First-principles data

FeMnSSe (R3m) (+1.2% isotropic strain within the (10-10) plane) was studied in GGA-PBEsol, where its mean Fermi velocity equals 3.028 10⁵ m/s, its largest spin moment on one atom equals 3.362 μB, its energy relative to the unstrained cell equals 2.265 meV/atom and its mean in-plane stress, positive in tension equals 2.135 GPa.

Within GGA-PBE, LiBeP (P4/nmm) (remark: without LO-TO splitting) is found to have a highest zone-center phonon frequency of 619 cm⁻¹.

Within PW91, Ga2AlPAs2 (P3m1) (ε_[0001] = +2.4%, uniaxial) is found to have an energy relative to the unstrained cell of 5.185 meV/atom and a uniaxial stress, positive in tension of 3.043 GPa.

CuAlCl4 (P-42c) (+1% uniaxial strain along [001]) was studied in GGA-PBEsol, where its mean transverse strain equals -0.514 %.

Within r²SCAN, HgZnS2 (P6_3mc) (ε_[11-20] = +1.6%, uniaxial) is found to have a mean transverse strain of -0.525 %.

Within GGA-PBE, Mo is found to have a volume of 16 Å³ per atom. As measured, it has a volume of 15.57 Å³/atom (diffraction).

Within GGA-PBEsol, NiW2 (Fm-3m) is found to have a density of 15.18 g/cm³, a mean distance to the nearest neighbour of 2.474 Å, a lattice constant a of 5.713 Å and a mean distance from the W site to its 4 nearest neighbours of 2.474 Å.

Within r2SCAN+D3(BJ), MgCdZn2O4 (Amm2) (ε_[010] = +1.5%, uniaxial) is found to have a calculated band gap of 1.1 eV.

Within GGA-PBEsol, a two-dimensional crystal of InGaS2 (remark: doubtful) is found to have an ionization potential of 6.3 eV.

Within GGA-PBEsol, KScHf2O6 (Pmm2) is found to have a volume of 14 Å³ per atom.

WZ AlAs was studied in PBE+D3(BJ), where its calculated smallest direct gap equals 1.792 eV. Experimentally, AlAs (zinc blende, F-43m) has a smallest direct gap of 2.9 eV (photoresponse of surface barrier contact).

Ni2Cu3 (I4/mmm) (ε_[110] = +1%, uniaxial) was studied in GGA-PBE (remark: doubtful), where its density of states within about 0.2 eV of the Fermi level equals 0.817 states/eV per atom.